Computed values

SnCu4SiS6 [Cm] / MS0 / E_f: -0.35 eV per atom
WP2 [C2/m] / r2SCAN meta-GGA / intrinsic resistivity at 300 K: 49.9 μΩ-cm
Mg3ZrIr4 intermetallic [P4/mmm] / DFT (PBEsol) / intrinsic resistivity at 300 K: 4.8 μΩ-cm
zinc blende ZnS [F-43m], -2% biaxial strain in the (110) plane / GW (G0W0 from HSE06) / calculated E_gap: 3.90 eV [expt.: unstrained ZnS (F-43m): band gap 3.7 eV (295 K, optical transmission)]
YTl2BiSeS3 [Pm] / DFT (PBEsol) (remark: doubtful) / εs: 43.3
CaHP [Pnma] / DFT (PBEsol) / volume: 17.0 Å3/atom
Nb3Cu2AuZn6 intermetallic [Cmmm] / optB88-vdW / volume: 14.8 Å3/atom
zinc orthosilicate-III, -1% biaxial strain in the (010) plane / r2SCAN meta-GGA / volume: 12.2 Å3/atom [expt.: unstrained Zn2SiO4 (R-3): volume 12.42 Å³/atom (diffraction)]
Ga3P2Sb [I-4m2], at 6 GPa / r2SCAN meta-GGA / minimum optical phonon frequency ω_min at the Γ point (imaginary modes negative): 66.71 cm^-1 / lattice thermal conductivity (κxx + κyy + κzz)/3 at 300 K: 28.86 W/mK / in-plane (⊥ c) lattice thermal conductivity at 300 K: 32.81 W/mK / κl,avg (300 K, no isotope scattering): 30.10 W/mK
4H-metallic silver [P6_3/mmc], +2% biaxial strain in the (0001) plane, other dimensions held / GFN1-xTB (tight binding) / minimum optical phonon frequency ω_min at the Γ point (imaginary modes negative): 45.19 cm^-1
Sr2AgAu4Sb3 [P-4m2], on the lattice of Ba2AgAu4Sb3 / DFT (PBEsol) / mean density of states in a window of roughly ±0.2 eV centred on EF: 0.309 states/eV per atom
lead zinc selenide Pb3Zn2Se5 [R3m] / r2SCAN+rVV10 / minimum optical phonon frequency ω_min at the Γ point (imaginary modes negative): 20.62 cm^-1
KAsF6 (potassium hexafluoroarsenate(V)) [R-3], -3% uniaxial strain along [0001] / DD-PBE0 / calculated E_gap: 12.39 eV
silver indium tin sulfide AgInSnS4 [I-4] / DFT (PBEsol) / directionally averaged hole effective mass (harmonic mean): 0.370 m₀ / shear modulus (VRH average): 15.71 GPa / modulus of elasticity (Hill average): 39.92 GPa / C11: 39.78 GPa / C12: 21.09 GPa
ordered NbAs0.4P0.6 [P-6m2] / DFT-LDA / volume: 16.1 Å3/atom
ordered Hf0.75Zr1.25S [Cm] / optPBE-vdW / mean density of states in a window of roughly ±0.4 eV centred on EF: 0.406 states/eV per atom / ΔH_mix relative to Zr2S (P-3m1) and Hf2S (P-3m1): 0.150 meV per atom
BaAg2SiSe4 [I-42m] / r2SCAN meta-GGA / volume: 26.3 Å3/atom
Ni4NbWAl6 intermetallic [C2/m], on the lattice of Ti4NbWAl6 / r2SCAN meta-GGA (remark: doubtful: the average over energy may be far from the value at the Fermi level itself, and can even change the other way) / mean density of states in a window of roughly ±0.4 eV centred on EF: 0.611 states/eV per atom
Mg4SSe2Te [P-4m2] / DFT-LDA / volume: 25.9 Å3/atom
Hg3NBr3 [Pm] / SOGGA / minimum optical phonon frequency ω_min at the Γ point (imaginary modes negative): 11.15 cm^-1
potassium magnesium zirconium sulfide K2MgZrS4 [P2/m] / PET-MAD-S 1.6 (machine-learned potential) / shear modulus (VRH average): 31.33 GPa / modulus of elasticity (Hill average): 77.89 GPa / isotropic Poisson ratio (VRH): 0.243 / speed of sound (longitudinal, polycrystalline): 5.641 km/s / polycrystalline transverse sound velocity: 3.286 km/s / θD from the mean sound velocity: 381.4 K
niobium molybdenum telluride NbMoTe4 [P-6m2] / r2SCAN+rVV10 / mass density: 7.321 g cm⁻³ / average nearest-neighbor distance: 2.761 Å / unit-cell parameter a: 3.615 Å / c-axis length: 14.01 Å / average distance from the Nb site to its 6 nearest neighbors: 2.787 Å
ordered AlSb0.25P0.75 [Amm2] / MS2 / calculated smallest direct gap: 0.864 eV
ordered Pt5Si0.5Ge0.5 [P-1] / PET-OMAD-S (machine-learned potential) (remark: doubtful: it relaxed to a cell whose proportions differ from the given one's by over 8%) / shear modulus (VRH average): 55.41 GPa / modulus of elasticity (Hill average): 154.2 GPa / maximum zone-centre vibrational frequency of the computational cell: 348.2 cm^-1 / ΔH_mix relative to Pt5Ge (C2/m) and Pt5Si (C2/m): 1.911 meV per atom / isotropic Poisson ratio (VRH): 0.392 / speed of sound (longitudinal, polycrystalline): 4.042 km/s